Simulation summary

Within r²SCAN, Mg3ZnO4 (P-43m) is found to have a lattice constant a of 4.555 Å, a density of 3.554 g/cm³, a mean distance to the nearest neighbour of 1.969 Å, a shortest distance from Mg to its first shell of neighbours of 1.966 Å and a longest distance from Mg to its first shell of neighbours of 1.966 Å.
Within r²SCAN+D3(BJ), Br6F3Lu2Y (C2/m) (ε_[001] = -1%, uniaxial) is found to have a lattice constant a of 5.885 Å, a lattice constant b of 12.99 Å, a lattice constant c of 9.010 Å, a density of 4.879 g/cm³, a mean distance to the nearest neighbour of 2.434 Å and a shortest distance from F to its first shell of neighbours of 2.116 Å.
Within r²SCAN, At3Ga2 (I41/amd) (biaxially strained by +0.75% in the (110) plane) is found to have a lattice constant a of 6.691 Å, a lattice constant c of 17.05 Å, a density of 6.697 g/cm³, a mean distance to the nearest neighbour of 3.368 Å, a shortest distance from At to its first shell of neighbours of 3.345 Å and a longest distance from At to its first shell of neighbours of 3.484 Å.
Within HSE06, LiNaAl2S4 (I-4) is found to have a lattice constant a of 5.926 Å, a lattice constant c of 9.767 Å, a density of 2.054 g/cm³, a mean distance to the nearest neighbour of 2.345 Å and a mean distance from Al to its 4 nearest neighbours of 2.259 Å.
Within rev-vdW-DF2, Sb2Se2Te (R-3m) (-2% uniaxial strain along [0001]) is found to have a lattice constant a of 4.180 Å, a lattice constant c of 28.41 Å, a density of 6.133 g/cm³, a mean distance to the nearest neighbour of 2.906 Å, a shortest distance from Sb to its first shell of neighbours of 2.841 Å and a longest distance from Sb to its first shell of neighbours of 3.164 Å. Measurements on unstrained Sb2Se2Te (hexagonal, R-3m) find a = 4.12, c = 29.5 Å (single crystal, approximate, end of single-phase solid solution range).
Within r²SCAN, Al2CaSe4 (Cccm) is found to have a lattice constant a of 6.226 Å, a lattice constant b of 10.69 Å, a lattice constant c of 10.69 Å, a density of 3.826 g/cm³, a mean distance to the nearest neighbour of 2.498 Å and a mean distance from Se to its 2 nearest neighbours of 2.400 Å. In experiments on it, a = 6.33 Å (crystal structure determination, on the paper's own axes).
Within r²SCAN+D3(BJ), ordered GaTe0.5S0.5 (R3m) is found to have a lattice constant a of 3.852 Å, a lattice constant c of 24.14 Å, a density of 4.804 g/cm³, a mean distance to the nearest neighbour of 2.463 Å, a shortest distance from S to its first shell of neighbours of 2.417 Å and a longest distance from S to its first shell of neighbours of 2.417 Å.
α-Ge3N4 (biaxially strained by +1.2% in the (11-20) plane) was studied in r²SCAN, where its lattice constant a equals 8.271 Å, its lattice constant c equals 6.011 Å, its density equals 5.162 g/cm³, its mean distance to the nearest neighbour equals 1.840 Å, its shortest distance from N to its first shell of neighbours equals 1.833 Å and its longest distance from N to its first shell of neighbours equals 1.861 Å. Experimentally, unstrained Ge3N4 (α, P31c) has a = 8.196, c = 5.93 Å and a density of 5.25 g/cm³.
Rb4HClBr2 (P2/m) (-3% uniaxial strain along [001]) was studied in HSE06, where its lattice constant a equals 8.284 Å, its lattice constant b equals 4.777 Å, its lattice constant c equals 7.989 Å, its density equals 2.996 g/cm³, its mean distance to the nearest neighbour equals 3.264 Å and its shortest distance from Cl to its first shell of neighbours equals 3.276 Å.
Within r²SCAN, H6Mg2Sr (P4/mmm) is found to have a lattice constant a of 3.782 Å, a lattice constant c of 7.983 Å, a density of 2.069 g/cm³, a mean distance to the nearest neighbour of 1.994 Å, a shortest distance from Sr to its first shell of neighbours of 2.547 Å and a longest distance from Sr to its first shell of neighbours of 2.674 Å.
Within r²SCAN, BeSeTe3Zn3 (Amm2) is found to have a lattice constant a of 4.163 Å, a lattice constant b of 8.327 Å, a lattice constant c of 11.79 Å, a density of 5.419 g/cm³, a mean distance to the nearest neighbour of 2.461 Å and a mean distance from Zn to its 4 nearest neighbours of 2.580 Å.
Ag2LaSi2 (Fmmm) was studied in r²SCAN, where its lattice constant a equals 6.083 Å, its lattice constant b equals 6.105 Å, its lattice constant c equals 10.65 Å, its density equals 6.899 g/cm³, its mean distance to the nearest neighbour equals 2.637 Å and its mean distance from Ag to its 4 nearest neighbours equals 2.621 Å.
Al6As5Sb (C222) (P = 2 GPa) was studied in r²SCAN, where its lattice constant a equals 5.713 Å, its lattice constant b equals 17.11 Å, its lattice constant c equals 5.713 Å, its density equals 3.914 g/cm³, its mean distance to the nearest neighbour equals 2.457 Å and its shortest distance from As to its first shell of neighbours equals 2.442 Å.
Within r²SCAN, CdHg5S2Se4 (P1) is found to have a lattice constant a of 7.450 Å, a lattice constant b of 7.454 Å, a lattice constant c of 7.461 Å, a density of 7.335 g/cm³, a mean distance to the nearest neighbour of 2.599 Å and a shortest distance from Se to its first shell of neighbours of 2.663 Å.
Within r²SCAN, AgAlCd2S4 (I-42m) is found to have a lattice constant a of 5.817 Å, a lattice constant c of 11.00 Å, a density of 4.354 g/cm³ and a mean distance to the nearest neighbour of 2.370 Å.
BiI6Li2Na (R3) (biaxially strained by -1.5% in the (0001) plane) was studied in r²SCAN, where its lattice constant a equals 7.574 Å, its lattice constant c equals 21.43 Å, its density equals 4.715 g/cm³, its mean distance to the nearest neighbour equals 2.998 Å, its shortest distance from I to its first shell of neighbours equals 2.965 Å and its longest distance from I to its first shell of neighbours equals 3.231 Å.
Within r²SCAN, Nb2PdZr2 (I4/mmm) is found to have a lattice constant a of 3.364 Å, a lattice constant c of 16.84 Å, a density of 8.271 g/cm³ and a mean distance to the nearest neighbour of 2.873 Å.
InNb3 (P4/mmm) was studied in r²SCAN, where its lattice constant a equals 3.433 Å, its lattice constant c equals 6.397 Å, its density equals 8.667 g/cm³, its mean distance to the nearest neighbour equals 2.872 Å and its shortest distance from In to another atom equals 2.983 Å.
LaTi2Ga4 (I4/mmm) was studied in r²SCAN, where its lattice constant a equals 6.902 Å, its lattice constant c equals 5.473 Å, its density equals 6.542 g/cm³ and its mean distance to the nearest neighbour equals 2.743 Å.
Within r²SCAN, Al2TeSe4 (I4/m) (at 0.5 GPa) is found to have a lattice constant a of 7.606 Å, a lattice constant c of 6.351 Å, a density of 4.497 g/cm³, a mean distance to the nearest neighbour of 2.470 Å, a shortest distance from Te to its first shell of neighbours of 2.835 Å and a longest distance from Te to its first shell of neighbours of 2.835 Å.
Within PBEsol, CoFe2Ir6 (P-31m) (biaxially strained by +3% in the (0001) plane) is found to have a lattice constant a of 4.764 Å, a lattice constant c of 6.285 Å, a density of 17.80 g/cm³, a mean distance to the nearest neighbour of 2.569 Å, a shortest distance from Ir to its first shell of neighbours of 2.569 Å and a longest distance from Ir to its first shell of neighbours of 2.752 Å.
ordered Cd0.25Zn0.75WO4 (P2) (biaxially strained by -1% in the (100) plane) was studied in r²SCAN, where its lattice constant a equals 6.876 Å, its lattice constant b equals 5.725 Å, its lattice constant c equals 6.856 Å, its density equals 8.004 g/cm³, its mean distance to the nearest neighbour equals 1.869 Å and its shortest distance from O to its first shell of neighbours equals 1.783 Å.
Within r²SCAN, BaO3Te (P21/m) (remark: doubtful: two programs disagree under PBEsol) is found to have a lattice constant a of 4.623 Å and a mean distance from the Te site to its 3 nearest neighbours of 1.871 Å. Experimentally, it has a = 4.633, b = 5.943, c = 7.104 Å (X-ray diffraction, on the paper's own axes).
AgAu3Ta4Zr4 (I4mm) was studied in r²SCAN, where its lattice constant a equals 4.905 Å, its lattice constant c equals 19.13 Å, its density equals 12.90 g/cm³ and its mean distance to the nearest neighbour equals 2.858 Å.